Computed values

We ran rev-vdW-DF2 on a 2D sheet of AlCl3 (#12) (2 ML) and found that its IP is 7.95 eV. We ran DFT (PBEsol) on carbon substituting for nitrogen (site 1 of 2) in β-Ge3N4 (#176) (with 6.25% carbon) and found that its M_tot per cell is 1 μ_B and its maximum spin magnetic moment on a single atom is 0.243 μ_B. When a neutral tin antisite on the tellurium site (site 1 of 2) in SnPb4S2Te3 (#12) (30-atom supercell, elemental reference states) is calculated with PET-MAD-S 1.6 (machine-learned potential) (remark: doubtful: the cell's symmetry or starting geometry may have kept it from a lower structure), the defect formation energy is 1.94 eV. When the (001) face of SC16 GaAs (#205) (slab thickness = 3.5 Å) is calculated with r2SCAN meta-GGA, the CBM depth below vacuum is 3.77 eV. As measured, GaAs (F-43m) has an electron affinity of 4.07 eV (300 K). We ran DFT (PBEsol) on the (11-20) surface of Pb2SSe (R-3m) (8.5 Å film) and found that its average distance from each atom to its closest neighbor is 2.758 Å, its distance between the top and bottom atomic planes of the slab is 6.295 Å and its minimum atomic pair distance r_min is 2.723 Å. We ran DFT (PBEsol) on the (311) face of ThB6 (#221) (slab thickness = 6.2 Å) and found that its surface energy γ is 2.45 J/m^2. When zinc substituting for iron (next to 8 Fe) in CoFe7 (#229) (with 14.3% zinc) is calculated with DFT (PBEsol) (remark: doubtful), the density of states within about 0.4 eV of the Fermi energy is 0.662 states/eV per atom and the M_tot per cell is 16.48 μ_B. We ran DFT (PBEsol) on Bi2In2Ni3 (#12) and found that its formation enthalpy is -0.07 eV atom⁻¹. We ran DFT (PBEsol) on the (111) surface of cubic Ag2O (Pn-3m) (8.1 Å film) and found that its calculated bandgap is 0.57 eV. Experimentally, bulk Ag2O (Pn-3m) has a band gap of 1.46 eV. We ran DFT (PBE) on germanium substituting for silicon (site 1 of 2) in LaSr3Si8 (#155) (1 out of 16) and found that its density of states within about 0.4 eV of the Fermi energy is 0.354 states/eV per atom. We ran PET-MAD-S 1.6 (machine-learned potential) on the (010) face of PtIrSi2 (#11) (slab thickness = 7.2 Å) and found that its surface energy γ is 1.90 J/m^2. We ran GFN1-xTB (tight binding) on Al3Ga3As5Sb (#156) and found that its bulk modulus B is 61 GPa. We ran PET-OMat-S (machine-learned potential) on the (0001) surface of Li2AuP (P63/mmc) (15.6 Å film) and found that its surface energy γ is 0.38 J/m^2. We ran DFT (PBEsol) on MgRbCl3 (#194) and found that its calculated bandgap is 4.75 eV. We ran MACE-MPA-0 (machine-learned potential) on CuNi3Sn2 (Immm) and found that its lowest q = 0 optical phonon frequency ν_opt (minus sign if imaginary) is 80.66 cm-1. When the (11-20) surface of TiO2 (P6222) (12.4 Å film) is calculated with MACE-MPA-0+D3(BJ) (machine-learned potential), the surface energy γ is 0.75 J/m^2. In the lab, TiO2 (rutile, P42/mnm) shows a mean surface energy of 2.2 J/m² (calorimetry). We ran MACE-MPA-0 (machine-learned potential) on Mn3Zn2LiO8 (#160) and found that its average volume per atom is 10.8 Å^3/atom. We ran r2SCAN meta-GGA on the (010) surface of MgZn2O3 (Imm2) (14.5 Å film) and found that its average distance from each atom to its closest neighbor is 1.938 Å, its distance between the top and bottom atomic planes of the slab is 12.81 Å and its minimum atomic pair distance r_min is 1.855 Å. When the (100) face of NbAs2 (#12) (slab thickness = 8.2 Å) is calculated with DFT (PBE), the work function Φ is 4.57 eV. When boron substituting for carbon (next to 4 Si) in ordered Ge0.5SiSn0.5C (#156) (1 out of 8) is calculated with DFT (PBEsol), the energy of substitution is -0.83 eV. When the (110) surface of TiCoCuAl (P4mm) (9.9 Å film) is calculated with DFT (PBEsol), the surface energy γ is 1.88 J/m^2. We ran DFT (PBE) on the (11-20) face of ordered Cd0.25Zn0.75O (#156) (slab thickness = 6.7 Å) and found that its calculated bandgap is 1.11 eV. Experimentally, Cd0.25Zn0.75O (alloy, P63mc) has a band gap of 2.46 eV (film, near-band-edge luminescence). When the (11-20) surface of InAlAsSb (P3m1) (6.5 Å film) is calculated with DFT (PBEsol), the average distance from each atom to its closest neighbor is 2.540 Å, the distance between the top and bottom atomic planes of the slab is 4.868 Å and the minimum atomic pair distance r_min is 2.416 Å. When a 2D sheet of PtSnS2Se2 (#6) (3 ML) is calculated with DFT-LDA, the calculated bandgap is 0.51 eV.